Within LDA, AlCu<sub>3</sub> intermetallic (Pmmm, No. 47) is found to have a cell volume per atom of 11.6 Å³ per atom. Within PBEsol, Ba<sub>2</sub>Ni<sub>2</sub>Pt intermetallic (P-3m1, No. 164) is found to have a cell volume per atom of 28.8 Å³ per atom. NaBiTi2O6 (P4mm) was studied in PBE0, where its cell volume per atom equals 12.8 Å³ per atom. Ta2IrCo3 (R-3m) was studied in HSE06 (remark: doubtful: the cells may be in different spin or electronic states, so their differences needn't come from the stated change), where its cell volume per atom equals 14.1 Å³ per atom. the manganese germanide Mn<sub>2</sub>Ge (P6<sub>3</sub>/mmc, No. 194) (-0.5% biaxial strain in the (0001) plane) was studied in r2SCAN, where its cell volume per atom equals 13.6 Å³ per atom. RbMg4Sb3 (P4/mmm) (at 8 GPa) was studied in PET-MAD-S 1.6+D3(BJ) (machine-learned potential), where its cell volume per atom equals 24.8 Å³ per atom. stannite SnCoCu<sub>2</sub>Se<sub>4</sub> was studied in SevenNet-l3i5 (machine-learned potential), where its cell volume per atom equals 23.0 Å³ per atom. Experimentally, it has a volume of 22.72 Å³/atom (diffraction). ScAs<sub>3</sub>Se<sub>2</sub>Te<sub>4</sub> (R3m, No. 160) was studied in r2SCAN+rVV10, where its cell volume per atom equals 26.6 Å³ per atom. Co2NbSi2 (I4/mmm) was studied in LDA, where its cell volume per atom equals 12.3 Å³ per atom. Within r2SCAN, Al<sub>4</sub>GaSb<sub>3</sub>As<sub>2</sub> (R3m, No. 160) is found to have a cell volume per atom of 26.8 Å³ per atom. CsAlSeS (Ama2) (-0.5% uniaxial strain along [001]) was studied in r2SCAN, where its cell volume per atom equals 36.4 Å³ per atom. K<sub>2</sub>S<sub>2</sub>O<sub>5</sub> (P2<sub>1</sub>/m, No. 11) (-1.5% biaxial strain in the (001) plane) was studied in PBEsol, where its cell volume per atom equals 17.5 Å³ per atom. Experiment gives unstrained K2S2O5 (P21/m) a volume of 17.50 Å³/atom (diffraction). Within r2SCAN+rVV10+SOC, the hafnium copper germanide HfCuGe (P-6m2, No. 187) is found to have a cell volume per atom of 15.6 Å³ per atom. Mg<sub>6</sub>SiSn (Amm2, No. 38) was studied in PBEsol, where its cell volume per atom equals 21.1 Å³ per atom. SrMgZn2Al2 (P-3m1) was studied in r2SCAN, where its cell volume per atom equals 21.3 Å³ per atom. MnFr<sub>2</sub>I<sub>2</sub>Cl<sub>4</sub> (I4/mmm, No. 139) (+0.5% biaxial strain in the (001) plane) was studied in HSE06, where its cell volume per atom equals 36.4 Å³ per atom. Within PBEsol, La<sub>2</sub>SeO<sub>5</sub> (Aem2, No. 39) is found to have a cell volume per atom of 16.4 Å³ per atom. SrZrF6 (Cmme) was studied in r2SCAN, where its cell volume per atom equals 13.8 Å³ per atom. the magnesium zinc oxide MgZn<sub>2</sub>O<sub>3</sub> (P3m1, No. 156) (+1% biaxial strain in the (0001) plane) was studied in r2SCAN, where its cell volume per atom equals 12.0 Å³ per atom. Cr<sub>2</sub>Ba<sub>2</sub>OSe<sub>2</sub>F<sub>2</sub> (I4/mmm, No. 139) was studied in HSE06 (remark: not the ground state), where its cell volume per atom equals 19.7 Å³ per atom. the platinum tin selenide PtSnSe<sub>4</sub> (C2/m, No. 12) was studied in optPBE-vdW, where its cell volume per atom equals 25.5 Å³ per atom. Be<sub>3</sub>HgS<sub>3</sub>Se (R3m, No. 160) (-1% uniaxial strain along [11-20]) was studied in r2SCAN, where its cell volume per atom equals 17.5 Å³ per atom. Au5GeSb (P4/mmm) was studied in MACE-MPA-0 (machine-learned potential), where its cell volume per atom equals 20.0 Å³ per atom. the barium magnesium nitride BaMgN<sub>12</sub> (F222, No. 22) was studied in PBEsol+D3, where its cell volume per atom equals 13.8 Å³ per atom.